DFT results

Formula & Symmetry & System & measured & Theory & Remark & Result \\
\hline
SrSn2As2 & R-3m & - & - & HSE06 with spin-orbit coupling & - & decrease in the HSE06 bandgap on including SOC 0.00 eV \\
CsAg2PS4 & I-42m & - & - & r²SCAN+rVV10 & - & calculated lowest direct bandgap 2.15 eV \\
B1 Mg2 Pt2 & P4/mbm, #127 & wavelength: 633, thickness: 10 & - & DFT (PBEsol) & - & yellowness (b*) -5; C* 5; flat-surface absorptance averaged over the solar spectrum 41 %; daylight transmittance at a film thickness of 10 nm 41 %; hyperbolic window width ΔE 0.00 eV; reflectance difference between polarizations at 633 nm 42 points \\
Ge2 P2 S6 & R-3, #148 & - & - & r²SCAN+rVV10 & - & formation enthalpy -0.2 eV/atom \\
Ca1 Nb2 O4 & Pbcm, #57 & - & - & DFT (r2SCAN) & - & density 5.48 g/cc; E_hull (compound itself excluded from the hull) -81 meV atom⁻¹; cohesive energy of the solid 6.69 eV/atom \\
Cu1 Li1 O2 & C2/m, #12 & - & - & DFT (r2SCAN) & - & formation enthalpy -1.3 eV/atom \\
tetradymite-type Bi2TeSe2 & R-3m, #166 & - & formation enthalpy -128 kJ/mol & DFT (PBE) & - & formation enthalpy -0.3 eV/atom \\
tetragonal TlInSe2 & - & - & band gap 1.12 eV (thermal gap from electrical transport) & r²SCAN+rVV10 & - & calculated bandgap 0.9 eV \\
O4 Th1 Ti1 & P21/c, #14 & temperature: 300 & - & Boltzmann equation in r²SCAN & - & lattice thermal conductivity (κ_xx + κ_yy + κ_zz)/3 at 300 K in r2SCAN 2.93 W/mK; r2SCAN BTE phonon thermal conductivity κ_ph in the direction of poorest heat conduction at 300 K 2.38 W/mK; max-to-min anisotropy ratio of the phonon thermal conductivity at 300 K from r²SCAN BTE calculations 1.38; mean fractional phonon linewidth ⟨Γ/ω⟩ at T = 300 K from r²SCAN 3.0 %; off-diagonal share of the lattice thermal conductivity at 300 K from r2SCAN Boltzmann transport 20 % \\
C4 Cu1 N3 & Ima2, #46 & - & - & DFT (r2SCAN) & without LO-TO splitting & maximum zone-center phonon frequency (no LO-TO splitting) 2291 1/cm \\
SrLaGaO4 & I4mm & - & - & DFT (r2SCAN) & - & average volume per atom 13 Å³/atom \\
L12 FePd3 & Pm-3m, #221 & - & ordered moment 3.1 μB (Cu3Au type, for Fe, atomically ordered, neutron diffraction), saturation moment per atom 1.1 μB (Cu3Au type, polycrystal, atomically ordered, extrapolated to 0 K, magnetisation) & DFT (r2SCAN) & - & largest atom-resolved magnetic moment 3.57 μ_B; spontaneous magnetization 0.90 T; absolute spin polarisation at the Fermi level 48 %; energy of the lowest non-ferromagnetic order relative to the ferromagnetic state 87 meV per magnetic atom \\
Li6AlCrO4F4 & P2/m & - & - & r²SCAN+U & - & formation enthalpy -3.0 eV/atom \\
MgPdF6 & R-3 & - & - & DFT (r2SCAN) & - & formation enthalpy -2.4 eV/atom \\
Li2 Mg2 Te3 & R-3m, #166 & - & - & r²SCAN+rVV10 & - & density 3.70 g/cc; E_hull (compound itself excluded from the hull) 60 meV atom⁻¹; cohesive energy of the solid 3.09 eV/atom \\
Co1 Si2 Ta2 & P4/mbm, #127 & - & - & DFT (PBE) & - & formation enthalpy -0.5 eV/atom \\
CsRb2LuF6 & P21/c & - & - & DFT (r2SCAN) & - & calculated lowest direct bandgap 5.85 eV \\
Sn1 Ti1 Zr1 & I4/mmm, #139 & - & - & DFT (PBE) & - & formation enthalpy -0.4 eV/atom \\
Li1 O4 Rb1 S1 & I-4, #82 & gap: G0W0 & - & the Bethe-Salpeter equation (on r²SCAN's bands) & - & S_1 exciton binding energy (BSE) 1.523 eV; energy difference ΔE between the first non-dark singlet state and the lowest singlet state 779 meV; E(S_1) − E(T_1) 199.3 meV \\
Ba3N4 & Immm & - & - & r²SCAN+rVV10 & - & formation enthalpy -0.7 eV/atom \\
Cs2 F6 Li1 Tl1 & C2/m, #12 & - & - & DFT (r2SCAN) & - & density 5.46 g/cc; E_hull (compound itself excluded from the hull) 13 meV atom⁻¹; cohesive energy of the solid 3.71 eV/atom \\
CaLaHg4 & P6/mmm & - & - & DFT (PBEsol) & - & calculated bandgap 0.0 eV \\
Nb1 Zr1 & P4/nmm, #129 & - & - & DFT (r2SCAN) & - & formation enthalpy 0.1 eV/atom \\
Ac1 Ba1 Pt2 Sb2 & P-3m1, #164 & - & - & DFT (PBEsol) & - & net magnetic moment μ 0.0 μB/atom \\